* monoclinic Li2ZrO3 (C2/c), (010) surface, 4.5 Å film: HSE06@PBE computed Eg (direct) 3.636 eV [experiment: bulk Li2ZrO3 (C2/c): smallest direct gap = 5.5 eV (powder, UV-vis diffuse reflectance)]
* face-centered cubic Ru: DFT (LDA) density of states within about 0.2 eV of the Fermi energy 1.029 states/eV per atom, Fermi velocity averaged over the Fermi surface 7.135 10⁵ m/s
* tetragonal ordered Hf0.5Zr0.5O2 (I4_1/a): DFT-PBEsol a-axis length 5.048 angstrom, unit-cell parameter c 10.31 angstrom
* rhombohedral Ti2AlGaO6 (R3): SCAN (remark: doubtful: it includes the strain energy of another functional's geometry) mixing enthalpy with respect to R3c TiAlO3 and R3c TiGaO3 2.377 meV/atom
* Cu3Pt (Pm-3m): EAM (force field) bulk modulus B0 163 GPa
* GaS, Se substituting for S in a sheet, 1 in 18: DFT-PBE ionization potential (IP) 6.25 eV
* hexagonal ZrTi2C (P6_3/mmc), (11-20)-oriented surface, 6.1 Å thick: DFT-PBEsol specific surface energy 2.49 J/m^2
* RbLiF2 (C2/c), (001) surface, 11.6 Å film: HSE06@PBE computed Eg (direct) 7.089 eV
* In3PAsSb (P3m1), (11-20) surface, 4.4 Å film: DFT-PBEsol EA 3.67 eV
* Nb2SC MAX phase (P6_3/mmc), (11-20)-oriented surface, 4.9 Å thick: DFT-PBEsol specific surface energy 2.10 J/m^2
* InP: DFT (LDA) mean atomic volume 24.8 Å3/atom [experiment: volume = 25.27 Å³/atom (diffraction)]
* orthorhombic Al2GaBNP3 (Amm2), O_N, substitution level 1/4: DFT-r2SCAN computed HOMO-LUMO energy gap ΔEHL 0.000 eV
* WS2, sheet: DFT-PBEsol a-axis length 3.146 angstrom, average nearest-neighbor distance 2.400 angstrom, thickness t measured between outermost atomic centres 3.137 angstrom, mean nearest-neighbour (NN) distance of sulfur for a coordination number of 3 2.400 angstrom
* orthorhombic ordered TiGa0.5Al0.5 (Pmmm): DFT-PBEsol computed bandgap 0.00 eV
* triclinic InGaPAs (P1), Te_As (site 3 of 3), substitution level 1/6: revPBE computed HOMO-LUMO energy gap ΔEHL 0.000 eV
* orthorhombic CdAl2 (Immm), (100)-oriented surface, 13.0 Å thick: DFT-PBEsol average nearest-neighbor distance 2.759 angstrom, distance between the top and bottom atomic planes of the slab 11.46 angstrom, minimum atomic pair distance r_min 2.694 angstrom